Simulation summary

β-brass (CuZn) in Pm-3m, at 12 GPa by MACE-MPA-0 (machine-learned potential) => average volume per atom 12.0 Å3/atom [expt.: CuZn (Pm-3m) at ambient pressure: volume 12.77 Å³/atom (diffraction)]
AgMo in #129 by DFT-PBEsol => average volume per atom 16.2 Å3/atom
NiAs-type PtSn in P63/mmc by CHGNet 0.3.0 (machine-learned potential) (remark: doubtful: it relaxed to a cell whose proportions differ from the given one's by over 8%) => average volume per atom 20.7 Å3/atom [expt.: volume 19.78 Å³/atom (diffraction)]
wurtzite CdSe in P63mc, -3% biaxial strain in the (0001) plane by PBE+D3(BJ) => average volume per atom 27.9 Å3/atom [expt.: unstrained CdSe (P63mc): volume 28.05 Å³/atom (diffraction)]
vacancy-ordered double perovskite ZrRb2Cl6 in #225 by PET-OMAD-S (machine-learned potential) => average volume per atom 28.7 Å3/atom [expt.: volume 29.29 Å³/atom (diffraction)]
TaIr2Al in P4/mmm by MACE-MPA-0 (machine-learned potential) => average volume per atom 14.9 Å3/atom
MoNb in #221 by DFT-PBE => average volume per atom 16.8 Å3/atom
rock-salt TiC, (001)-plane biaxial strain: -0.8% by GFN1-xTB (tight binding) => average volume per atom 9.7 Å3/atom [expt.: unstrained TiC (Fm-3m): volume 10.13 Å³/atom (diffraction)]
calcite CaCO3 by optB88-vdW => average volume per atom 12.4 Å3/atom [expt.: volume 12.24 Å³/atom (diffraction)]
rock-salt RbI in Fm-3m by DFT-PBEsol => average volume per atom 48.6 Å3/atom [expt.: volume 49.47 Å³/atom (diffraction)]
ordered BaTe0.5Se0.5 in #123 by DFT (LDA) => average volume per atom 37.6 Å3/atom
PtNa2H4 in #139, (001)-plane biaxial strain: +1% by DFT (r2SCAN) => average volume per atom 13.0 Å3/atom [expt.: unstrained PtNa2H4 (I4/mmm): volume 13.49 Å³/atom (diffraction)]